Computed values

We ran PBEsol on tetragonal ordered MgCuAs₀.₂₅P₀.₇₅ [I4mm] and found that its volume per atom is 15.2 Å3/atom.
We ran r2SCAN on TaCu2 [I4/mmm] and found that its density of states N(E) averaged over approximately EF ± 0.4 eV is 0.707 states/eV per atom, its free-carrier plasma energy averaged over all directions is 7.215 eV, its unscreened plasma energy in the basal plane is 7.723 eV, its intraband plasma energy for polarisation parallel to the c axis is 6.073 eV, its directionally averaged resistivity–mean free path product is 5.819 10⁻¹⁶ Ω m² and its ab-plane ρ × λ is 5.086 10⁻¹⁶ Ω m².
We ran HSE06 on rhombohedral PbGe₂Si₅ [R3m] and found that its calculated bandgap energy is 0.00 eV.
We ran r2SCAN+rVV10 on CrGa2S4 [P-3m1] (+1.5% biaxial strain in the (0001) plane, other dimensions held) (remark: without LO-TO splitting) and found that its maximum zone-center phonon frequency (no LO-TO splitting) is 377 cm⁻¹.
We ran PBEsol on orthorhombic Hf₂Zr₄TiVN₄ [Imm2] and found that its calculated bandgap energy is 0.00 eV.
When orthorhombic La₃Zn₂Sn₂ [Immm] is calculated with AM05, the density of states N(E) averaged over approximately EF ± 0.4 eV is 0.881 states/eV per atom.
When orthorhombic Sc₄As₃Se [Cmmm] is calculated with PET-MAD-S 1.6 (machine-learned potential), the bulk elastic modulus is 83 GPa.
We ran optB88-vdW on monoclinic ordered CuInTe₁.₅S₀.₅ [C2] (remark: doubtful: it includes the strain energy of another functional's geometry) and found that its ΔHf is -0.26 eV/atom.
We ran HSE06 on tetragonal CoPd₃ [P4/mmm] (-2% biaxial strain in the (001) plane) and found that its frequency of the lowest Γ-point optical mode (negative values denote imaginary frequencies) is 90.91 cm⁻¹.
When anti-CdI2-type Ti₂O [P3̄m1] is calculated with HISS, the volume per atom is 11.8 Å3/atom.
When orthorhombic ordered Ta₀.₅Nb₀.₅ [Cmmm] is calculated with PBEsol, the isotropic aggregate VS is 2.032 km/s and the θD from the mean sound velocity is 262.3 K. In experiments on Ta0.5Nb0.5 (alloy, Im-3m), the Debye temperature is 260 K (calorimetric, low-temperature specific heat).
We ran r2SCAN on Sc2TiGa [P4/mmm] (on the lattice of Sc2HfGa) and found that its ab-plane ρ × λ is 10.12 10⁻¹⁶ Ω m² and its ρλ figure of merit for c-axis transport is 25.86 10⁻¹⁶ Ω m².